Simulation summary

Formula, Symmetry, Case, Method, Remark, Result, lab value
trigonal C₂MoSi, "P3m1, No. 156", -, r²SCAN, -, formation energy 0.13 eV/atom, -
triclinic AgF₆Si, "P-1, No. 2", -, PBE, -, density 3.857 g/cm³; mean distance to the nearest neighbour 1.774 Å; lattice constant a 4.962 Å; lattice constant b 5.232 Å; lattice constant c 5.335 Å; mean distance from the Si site to its 6 nearest neighbours 1.727 Å, -
orthorhombic C₃MoN₃Ta₅, "Imm2, No. 44", -, PBEsol, -, calculated band gap 0.00 eV, -
zinc-blende InP, F-43m, -1% biaxial strain in the (001) plane, PET-OMat-S (machine-learned potential), -, "energy relative to the unstrained cell 1.430 meV/atom; mean in-plane stress, positive in tension -0.859 GPa", -
wurtzite GaP, P63mc, +1.6% uniaxial strain along [11-20], r2SCAN+D4, -, electron effective mass 0.33 m_e, "GaP (F-43m): electron mass 0.25 m_e (n-type, cyclotron mass, B along [100], pulsed-field cyclotron resonance)"
Sr2HfSnO6, I4/m, -, PBE, -, calculated band gap 3.86 eV, -
monoclinic O₅PV, "C2/c, No. 15", -, PBEsol, -, shortest distance from V to another atom 1.796 Å, -
rhombohedral CdHg₄SnSr₂, "R-3m, No. 166", -, PET-OMAD-S (machine-learned potential), -, shear modulus (Hill average) 9.16 GPa; Young's modulus (Hill average) 25.59 GPa; elastic constant C11 54.97 GPa; elastic constant C12 34.46 GPa; elastic constant C13 31.46 GPa; elastic constant C33 64.59 GPa, -
monoclinic P₂PtSe₆Sn, "C2, No. 5", -, HSE06@PBE, -, calculated band gap 1.08 eV, -
GaInSeTe, -, two-dimensional structure, PBE0@PBE, doubtful, ionization potential 5.60 eV, -
defect stannite In₂Se₄Zn, -, -, MACE-MPA-0 (machine-learned potential), -, volume 28.8 Å³/atom, In2Se4Zn (I-4): volume 26.60 Å³/atom (diffraction)
BaSrSi4, P2/m, -0.75% biaxial strain in the (010) plane, PET-MAD-S 1.6 (machine-learned potential), -, volume 24.3 Å³/atom, -
rock-salt SbSc, -, -, optB88-vdW, -, elastic constant C44 26.56 GPa, -
hexagonal ReSe₄Ta, "P-6m2, No. 187", -, PBEsol, doubtful: it includes the strain energy of another functional's geometry, formation energy -0.50 eV/atom, -
trigonal C₂SiTi, "P3m1, No. 156", -1.5% equibiaxial strain in (0001), PET-OMat-S (machine-learned potential), -, volume 11.6 Å³/atom, -
rhombohedral KLiNb₂O₆, "R3, No. 146", -, MACE-MPA-0+D3(BJ) (machine-learned potential), -, lowest optical phonon at the zone centre (negative if imaginary) 74.54 cm⁻¹, -
fcc Fe, -, -, MACE-MPA-0 (machine-learned potential), not the ground state, shear modulus (Hill average) 75.58 GPa; Young's modulus (Hill average) 162.2 GPa; elastic constant C11 113.7 GPa; elastic constant C12 38.24 GPa; elastic constant C44 120.0 GPa; Poisson's ratio (Hill average) 0.073, "Young's modulus 120 GPa (austenite (fcc), 1185 K, dynamic technique), C11 154 GPa (γ (fcc), single crystal, 1428 K, adiabatic, approximate), C12 122 GPa (γ (fcc), single crystal, 1428 K, adiabatic, approximate), C44 77 GPa (γ (fcc), single crystal, 1428 K, adiabatic, approximate); Fe (alpha, bcc, Im-3m): shear modulus 80.26 GPa; Fe (bcc, Im-3m): Poisson's ratio 0.291"
cubic CuGaNi₄Se₈, "F-43m, No. 216", +0.75% equibiaxial strain in (110), MACE-MPA-0 (machine-learned potential), -, volume 19.4 Å³/atom, -
Co3Sn2S2, R-3m, -0.5% biaxial strain in the (0001) plane, PBE, -, strain normal to the (0001) plane 0.300 %, -
orthorhombic GeO₆Si₂, "C222, No. 21", -, HSE06@PBE, -, calculated smallest direct gap 6.768 eV, -
orthorhombic Ba₂BiO₆Ta, "Amm2, No. 38", fixed Pb₂BiTaO₆ cell, r²SCAN, doubtful, hole mass (harmonic mean over directions) 0.278 m_e, -
trigonal SSe₃Ti₂, "P3m1, No. 156", -, PBE+D3(BJ), -, lowest optical phonon at the zone centre (negative if imaginary) 38.03 cm⁻¹, -
ε-Bi₂O₃, -, -1% equibiaxial strain in (100), PBEsol, -, calculated smallest direct gap 2.202 eV, "unstrained Bi2O3 (β, tetragonal, P-421c): band gap 2.58 eV"
PtS₂Se₄Sn₂, -, two-dimensional structure, HSE06@PBE, -, calculated smallest direct gap 1.898 eV, -